{"compound": "ordered CuI0.25Cl0.75", "space_group": "#215", "system": "(111) in-plane biaxial strain of -2%", "method": "optB88-vdW", "volume per atom [Å³/atom]": 21.3}
{"compound": "wurtzite SiC", "system": "(10-10) in-plane biaxial strain of -0.8%", "method": "DFT-PBEsol", "volume per atom [Å³/atom]": 10.3, "experimental value": "unstrained SiC (P63mc): volume = 10.34 Å³/atom (diffraction)"}
{"compound": "hexagonal-diamond Ge", "space_group": "#194", "system": "-0.5% axial strain in the [11-20] direction", "method": "GFN1-xTB (tight binding)", "volume per atom [Å³/atom]": 24.3, "experimental value": "unstrained Ge (Fd-3m): volume = 22.64 Å³/atom (298 K, diffraction)"}
{"compound": "rock-salt LaN", "space_group": "Fm-3m", "system": "-2.4% uniaxial strain along [001]", "method": "DFT (LDA)", "volume per atom [Å³/atom]": 17.6, "experimental value": "unstrained LaN (Fm-3m): volume = 18.30 Å³/atom (diffraction)"}